[r²SCAN+rVV10] PrSeBr (P21/c, no. 14): volume = 31.1 Å³/atom
[HSE06] Ba3Sn2 (P43212, no. 96): calculated band gap = 0.75 eV
[r2SCAN] AlTaO4 (C2/m): lattice thermal conductivity along a at 300 K by the Boltzmann equation in r2SCAN = 15.04 W/(m K), lattice thermal conductivity along b at 300 K by the Boltzmann equation in r2SCAN = 23.00 W/(m K), lattice thermal conductivity along c at 300 K by the Boltzmann equation in r2SCAN = 15.40 W/(m K), free path beyond which half of the heat is carried at 300 K by the Boltzmann equation in r2SCAN = 100.1 nm, mean lattice thermal conductivity with one isotope of each element at 300 K by the Boltzmann equation in r2SCAN = 17.86 W/(m K), share of the heat-carrying phonons' scattering that is by four-phonon collisions at 300 K by the Boltzmann equation in r2SCAN = 2.9 %; vs lab value: thermal conductivity = 3.9 W/(m K) (polycrystal, 94.5% dense, 298 K, laser flash with DSC heat capacity)
[r2SCAN] SrIrIn5 (P4/mmm, no. 123): shear modulus = 38 GPa, Young's modulus = 94 GPa
[r²SCAN+rVV10, with independent particles] Co(SO4)F (P-1, no. 2), gap: own, wavelength: 365, period: 100, width: 30, height: 150: film's refractive index n at 365 nm = 1.88, film's extinction coefficient k at 365 nm = 0.74
[r2SCAN] Mg2Cu3Zn (R-3m): phonon-limited resistivity at 300 K = 4.8 μΩ cm
[r2SCAN] Mg3WO6 (P21/c, no. 14): volume = 10.2 Å³/atom
[PBEsol] Sc5SbSe4 (Immm, no. 71), wavelength: 555, thickness: 200: yellowness b* = 0.0, chroma C* = 0.0, share of sunlight that a flat surface absorbs = 50 %, transmittance of daylight through a film 200 nm thick = 0.00 %, width of the hyperbolic range of photon energy = 0.00 eV, contrast of the reflectance between polarisations at 555 nm = 2 points
[PBEsol] Ta3AlC (Cmcm, no. 63): volume = 14.6 Å³/atom
[HSE06] Mg2CdS3 (Cc, no. 9): calculated band gap = 3.63 eV
[r2SCAN] CsCl-type RhAl: shear modulus = 117 GPa, Young's modulus = 298 GPa
[r2SCAN] K2Ca4Si8O21 (P-1, no. 2): density = 2.76 g/cm³, energy above competing phases = -3 meV/atom, cohesive energy = 6.16 eV/atom